{"formula": "RbLiPtF₆", "sg": "P-31m", "xc": "r2SCAN meta-GGA", "crystal density [g/cm^3]": 4.940, "average nearest-neighbor distance [Å]": 2.119, "lattice parameter a [Å]": 5.714, "length of lattice vector c [Å]": 9.545}
{"formula": "Sb₂Se₂Te", "sg": "R-3m", "case": "-1% uniaxial strain parallel to [11-20]", "xc": "HSE06+D3", "cell volume per atom [Å³ per atom]": 28.6, "expt.": "unstrained Sb2Se2Te (R3m): volume = 28.79 Å³/atom (diffraction)"}
{"formula": "Ca₄AuCu₃", "sg": "Pmm2", "xc": "PET-OMat-S (machine-learned potential)", "remark": "without LO-TO splitting", "ω_max(Γ) [1/cm]": 192}
{"formula": "Ge₃SnSeTe₃", "sg": "R3m", "xc": "MACE-MPA-0 (machine-learned potential)", "lowest zone-center optical phonon frequency (negative if imaginary) [1/cm]": 38.11}
{"formula": "GeSi₅", "sg": "P3m1", "case": "-1.2% uniaxial strain parallel to [11-20]", "xc": "DFT (PBEsol)", "strain energy per atom [meV atom⁻¹]": 1.547, "σ_uniaxial (tensile > 0) [GPa]": -2.002}
{"formula": "UH2O4", "sg": "Cmce", "xc": "HSE06 hybrid DFT", "calculated lowest direct bandgap [eV]": 3.939, "hole conductivity effective mass (directional harmonic mean) [mₑ]": 1.416}
{"formula": "copper(I) arsenide", "sg": "Pm-3m", "xc": "r2SCAN-L", "cell volume per atom [Å³ per atom]": 23.7, "expt.": "Cu3As (P-3c1): volume = 13.48 Å³/atom (diffraction)"}
{"formula": "D022 niobium trialuminide", "case": "[100], [001] shear strain component = +2.25%", "xc": "DFT (PBEsol)", "mean density of states in a window of roughly ±0.2 eV centred on EF [states/eV per atom]": 0.163, "average vF [10⁵ m/s]": 2.905, "strain energy per atom [meV atom⁻¹]": 2.724, "τ [GPa]": 2.477}
{"formula": "Co₃Ni₅B₈", "sg": "Cm", "xc": "r2SCAN meta-GGA", "remark": "doubtful: the average over energy may be far from the value at the Fermi level itself, and can even change the other way", "mean density of states in a window of roughly ±0.4 eV centred on EF [states/eV per atom]": 0.469}
{"formula": "Fr₂NiH₄", "sg": "I4/mmm", "xc": "r2SCAN meta-GGA", "elastic constant C33 [GPa]": 27.18, "elastic constant C44 [GPa]": 5.66, "Poisson's ratio (Voigt–Reuss–Hill average)": 0.328, "polycrystalline longitudinal sound velocity [km/s]": 2.000, "vt (polycrystal) [km/s]": 1.012, "Debye temperature derived from elastic moduli [K]": 116.7}
{"formula": "HfSn3S7Se", "sg": "R3m", "case": "-2.4% biaxial strain in the (0001) plane, other dimensions held", "xc": "HSE06 hybrid DFT", "electron band mass [mₑ]": 0.37}
{"formula": "KCrF2Cl2", "sg": "P4/mmm", "case": "on the lattice of KTiF2Cl2", "xc": "r2SCAN meta-GGA", "average nearest-neighbor distance [Å]": 2.313, "mean Cr-site bond distance (CN = 4) [Å]": 1.959}
{"formula": "TaPd₆Zn", "sg": "P4/mmm", "case": "under 12 GPa pressure", "xc": "r2SCAN meta-GGA", "remark": "doubtful", "mean density of states in a window of roughly ±0.2 eV centred on EF [states/eV per atom]": 0.350}
{"formula": "KAsZr₂O₆", "sg": "Amm2", "case": "under 6 GPa pressure", "xc": "PET-OMAD-S (machine-learned potential)", "cell volume per atom [Å³ per atom]": 13.5}
{"formula": "RaPtCl₆", "sg": "R-3m", "case": "+0.75% (0001) biaxial strain", "xc": "DFT (PBEsol)", "E_onset (α = 10 μm⁻¹) [eV]": 2.314, "reflectance at 589 nm [%]": 23.38, "RI at 589 nm": 2.853, "optical constant k at λ = 589 nm": 0.219, "RI at 193 nm": 1.869, "optical constant k at λ = 193 nm": 0.342}
{"formula": "In₅As₂P₂Sb", "sg": "P1", "case": "P1-ordered, unlike-pair fraction 56%", "xc": "DFT (PBEsol)", "formation enthalpy [eV atom⁻¹]": -0.17}
{"formula": "TiVCu", "sg": "Cmmm", "case": "at the lattice parameters of HfTiCu", "xc": "optB88-vdW", "magnetization M [μB/atom]": 0.30}
{"formula": "NaNCO", "sg": "Pm", "xc": "r2SCAN50", "calculated VBM–CBM gap [eV]": 8.93}
{"formula": "BaPb₃", "sg": "R-3m", "case": "+0.75% uniaxial strain parallel to [0001]", "xc": "r2SCAN meta-GGA", "cell volume per atom [Å³ per atom]": 34.4}
{"formula": "Ca₃BiClBr₂", "sg": "P4/mmm", "xc": "DFT (PBEsol)", "remark": "without LO-TO splitting", "ω_max(Γ) [1/cm]": 240}
{"formula": "LiF₂H", "sg": "R-3m", "case": "ε_biax = +4.5% in the (11-20) plane, all other strains zero", "xc": "DFT (PBEsol)", "remark": "without LO-TO splitting", "ω_max(Γ) [1/cm]": 1701}
{"formula": "TiAg", "sg": "R-3m", "xc": "rev-vdW-DF2", "mean density of states in a window of roughly ±0.4 eV centred on EF [states/eV per atom]": 1.241}
{"formula": "Cu4Sn2SeSTe4", "sg": "Cm", "case": "on the lattice of Cu4Ge2SeSTe4", "xc": "r2SCAN meta-GGA", "average nearest-neighbor distance [Å]": 2.395, "mean Sn-site bond distance (CN = 4) [Å]": 2.657}
{"formula": "Zr₂Mo₃WO₁₆", "sg": "P1", "case": "ε_biax = +1% in the (001) plane, all other strains zero", "xc": "SCAN+rVV10", "calculated lowest direct bandgap [eV]": 3.368}
{"formula": "Au₈Zn₂Cd", "sg": "C2/m", "xc": "HSE06 hybrid DFT", "formation enthalpy [eV atom⁻¹]": -0.16}
{"formula": "carbon ditelluride", "sg": "P4₂/mnm", "xc": "rev-vdW-DF2", "electron band mass [mₑ]": 0.60}
{"formula": "CdSc2O4", "sg": "Fd-3m", "case": "at 4 GPa", "xc": "DFT (PBEsol)", "K0 [GPa]": 171}
{"formula": "HfZrNiCo", "sg": "F-43m", "case": "at the lattice parameters of HfZrRuCo", "xc": "r2SCAN meta-GGA", "mean density of states in a window of roughly ±0.2 eV centred on EF [states/eV per atom]": 0.735, "average vF [10⁵ m/s]": 3.605, "spin polarisation in the vicinity of the Fermi level [%]": 7.06, "arithmetic mean of the Voigt and Reuss shear moduli [GPa]": 51.96, "polycrystalline Young's modulus (Hill) [GPa]": 136.8, "elastic constant C11 [GPa]": 183.7}
{"formula": "FePdAs", "sg": "P4/nmm", "xc": "rVV10", "magnetization M [μB/atom]": 0.34}
{"formula": "Cd₂Sn₂PSb₃", "sg": "C2", "case": "ε_biax = +2.4% in the (001) plane, all other strains zero", "xc": "r2SCAN meta-GGA", "average nearest-neighbor distance [Å]": 2.708, "minimum first-shell distance around Sn [Å]": 2.604, "maximum distance from Sn to its first-shell neighbors [Å]": 2.874}
{"formula": "Y₄AgAuZn₂", "sg": "Pmm2", "xc": "HSE06 hybrid DFT", "remark": "doubtful: it includes the strain energy of another functional's geometry", "formation enthalpy [eV atom⁻¹]": -0.52}
{"formula": "COS", "sg": "R3m", "xc": "HSE06+D3", "calculated VBM–CBM gap [eV]": 6.18}